When LiSc2O3 in C2/m is calculated with r2SCAN meta-GGA, the mean atomic volume is 10.3 Å^3/atom. When LiTaO2 in P63/mmc is calculated with HSE06 hybrid DFT, the E_f is -2.47 eV/atom. We ran r2SCAN meta-GGA on ErRhIn in P-62m (remark: 4f moments left out) and found that its total magnetic moment per atom is 0.00 μ_B/atom. When high-temperature clinoenstatite (MgSiO3) in C2/c is calculated with r2SCAN meta-GGA, the mean atomic volume is 10.8 Å^3/atom. Measurements on MgSiO3 (Pbca) find a volume of 10.43 Å³/atom (diffraction). We ran RPBE on a (1 1 0) slab of Ga4Bi3As in P-43m (remark: on the Ga2BiAs side of (110), C nearest to Ga, O to Bi and Ga) and found that its dissociative chemisorption energy of CO2 with fragments on neighbouring sites at the RPBE level is 1.35 eV. When a bromine interstitial in AlS in R3m is calculated with r²SCAN+rVV10, against HSE06's band edges, the donor ionisation energy (E_C − E_D) is 0.16 eV, the acceptor ionization energy is 2.05 eV and the distance of the deepest charge transition level from the closer band edge is 0.16 eV. When the (112) surface of Sc5Si4 in P41212 is calculated with r2SCAN meta-GGA, the surface energy is 1.58 J/m^2. When TeSO4 in Cc is calculated with HSE06 hybrid DFT (remark: without LO-TO splitting), the highest optical phonon frequency at Γ is 1052 cm⁻¹. When HfZrP in Pnma is calculated with r2SCAN meta-GGA, the E_f is -1.14 eV/atom. We ran r2SCAN meta-GGA on CaAgF3 in R3c and found that its E_f is -2.94 eV/atom. We ran r²SCAN+rVV10 on Nd4ZnTe3 in Cmmm (remark: 4f moments left out) and found that its total magnetic moment per atom is 0.00 μ_B/atom. When a nitrogen interstitial in Zr6C3O2 in C2/m is calculated with r2SCAN meta-GGA, the partial atomic volume of a single added N atom is 0.6 Å3 and the change in total magnetic moment of the cell on adding one N atom is 0.00 Bohr magnetons.